LiNbO3-type ZnTiO3 in R3c, +3.6% uniaxial strain along [0001], other dimensions held
functional: HSE
calculated lowest direct band-gap energy E_dir: 4.729 eV
total energy per atom referenced to zero strain: 9.663 meV per atom
uniaxial tensile stress (negative in compression): 8.753 GPa
experiment: unstrained ZnTiO3 (R-3): band gap = 3.1 eV

SnBr2 in P-3m1, trigonal
functional: evGW0@PBEsol
calculated lowest direct band-gap energy E_dir: 3.182 eV
experiment: SnBr2 (Pnma): band gap = 3.4 eV

CrVO4-type GaPO4, on the lattice of AlPO4
functional: DD-RSH-CAM
calculated lowest direct band-gap energy E_dir: 8.270 eV
experiment: unstrained GaPO4 (P3121): band gap = 7.1 eV

BSe in Fmm2, orthorhombic
functional: HSEsol
calculated lowest direct band-gap energy E_dir: 3.903 eV
median energy of optical transitions: 7.122 eV

PbF4 in I-43m, cubic
functional: rev-vdW-DF2
remark: doubtful: two programs disagree under rev-vdW-DF2
calculated lowest direct band-gap energy E_dir: 0.052 eV

CsPo in Pbam, orthorhombic, +2% biaxial strain in the (001) plane
functional: HSE
calculated lowest direct band-gap energy E_dir: 1.344 eV
total energy per atom referenced to zero strain: 1.548 meV per atom
⟨σ∥⟩ (tension positive): 0.313 GPa

Cs2Rb2Mg4Sb3As in I4mm, tetragonal, on the lattice of Cs2K2Mg4Sb3As
functional: DFT-LDA
calculated lowest direct band-gap energy E_dir: 0.955 eV

In5AlP6 in Pm, monoclinic
functional: GLLB-SC
calculated lowest direct band-gap energy E_dir: 1.865 eV

FeBr3 in R-3, at 2 GPa
functional: HSE
calculated lowest direct band-gap energy E_dir: 2.285 eV
largest on-site spin moment: 4.075 μB
experiment: FeBr3 (R-3) at ambient pressure: ordered moment = 4.9 μB (single crystal, for Fe, 4.8 K, single-crystal neutron diffraction)

Sc2OS2 in P4/nmm, tetragonal
functional: HSEsol
calculated lowest direct band-gap energy E_dir: 0.626 eV

Zn5CdSnO8 in Immm, orthorhombic
functional: r²SCAN
calculated lowest direct band-gap energy E_dir: 1.061 eV

CH7P7O4 in Pc
functional: DFT-LDA
calculated lowest direct band-gap energy E_dir: 1.343 eV

Ba2N6IBr in Pm
functional: HSE12s
calculated lowest direct band-gap energy E_dir: 4.604 eV

C14H8Se2 in P21/c, monoclinic, on the lattice of C14H8S2
functional: GW (G₀W₀@PBEsol)
calculated lowest direct band-gap energy E_dir: 3.781 eV

C4H12F4O2Se2Sn2 in P-1, triclinic, -1.2% uniaxial strain along [100]
functional: HSE06+D3
calculated lowest direct band-gap energy E_dir: 5.111 eV

W4Se5O3 in Cm, monoclinic
functional: GGA-PBEsol
calculated lowest direct band-gap energy E_dir: 0.941 eV